FrAuS (Cmcm) by r²SCAN+D3(BJ) → volume 34.5 Å³ per atom
NaTlCdSe$_{2}$ (C2/m, no. 12) by r2SCAN meta-GGA → volume 28.8 Å³ per atom
foordite (SnNb$_{2}$O$_{6}$) by DFT-LDA → volume 12.5 Å³ per atom [experiment: volume 12.87 Å³/atom (diffraction)]
Lu$_{2}$Ge$_{2}$O$_{7}$ (C2/m, no. 12) by MACE-MPA-0 (machine-learned potential) → volume 13.7 Å³ per atom [experiment: Lu2Ge2O7 (P41212): volume 12.57 Å³/atom (diffraction)]
Rb2CaZnF6 (Fm-3m) by rev-vdW-DF2 → volume 16.0 Å³ per atom
Cu2SiSe3 (Imm2), at 0.5 GPa by HSE06 hybrid DFT → volume 20.9 Å³ per atom
C49 TiSi$_{2}$ (Cmcm, no. 63) by PET-OMat-S (machine-learned potential) → volume 14.4 Å³ per atom [experiment: TiSi2 (Fddd): volume 14.14 Å³/atom (diffraction)]
ScZrSi2Bi2 (P4mm) by DFT (PBEsol) → volume 21.2 Å³ per atom
Er$_{4}$Au$_{3}$Li (P4/mmm, no. 123) by DFT (PBEsol) (remark: not the ground state) → volume 23.2 Å³ per atom
Cr$_{4}$N (Cmmm, no. 65), under 2.5 GPa pressure by AM05 → volume 10.0 Å³ per atom
HfZr$_{2}$S$_{3}$Te$_{3}$ (Cm, no. 8) by r²SCAN+D3(BJ) → volume 27.0 Å³ per atom
ZrPd$_{2}$Au (I4/mmm, no. 139) by r2SCAN meta-GGA → volume 16.7 Å³ per atom
PbGe$_{4}$S$_{2}$Se$_{3}$ (R3m, no. 160) by HSE06 hybrid DFT → volume 23.5 Å³ per atom
In4Al3Sb7 (R3m) by HSE06 hybrid DFT → volume 32.5 Å³ per atom
rock-salt ScN (Fm$\bar{3}$m, no. 225), (110)-plane biaxial strain: -1.5% by OFR2 → volume 11.0 Å³ per atom [experiment: unstrained ScN (Fm-3m): volume 11.39 Å³/atom (diffraction)]
Y$_{2}$NiZn (P4/mmm, no. 123) by DFT (PBEsol) → volume 20.1 Å³ per atom